Simulation summary

BaCdS2O8 in R-3 by SCAN+rVV10 => theoretical band gap 5.3 eV
trigonal Cr2CaAs2 in P-3m1, no. 164 by HSE06 (remark: not the ground state) => theoretical band gap 0.0 eV
monoclinic Al2Cu2Ru in Cm, no. 8 by PBEsol => theoretical band gap 0.0 eV
tetragonal ordered Mg0.5Zn0.5O in I41/amd, no. 141 by evGW@r2SCAN => theoretical band gap 5.1 eV; vs measured: Mg0.5Zn0.5O (alloy, P63mc): band gap 4.5 eV (film)
rhombohedral AgPdLaMg in R3m, no. 160 by r²SCAN => theoretical band gap 0.0 eV
monoclinic FeRe2MnB4 in Pm, no. 6 by PBEsol+DMFT => theoretical band gap 0.0 eV
monoclinic Bi3Ba2 in C2/m, no. 12 by PBEsol => theoretical band gap 0.0 eV; vs measured: Bi3Ba2 (phase not stated): band gap 0 eV (a metal, no gap)
cubic CdO (cadmium oxide) in Fm-3m, no. 225, +1.6% (001) biaxial strain, out-of-plane dimension fixed by HSE06 (remark: doubtful) => theoretical band gap 0.8 eV; vs measured: unstrained CdO (Fm-3m): optical gap 2.5 eV (direct)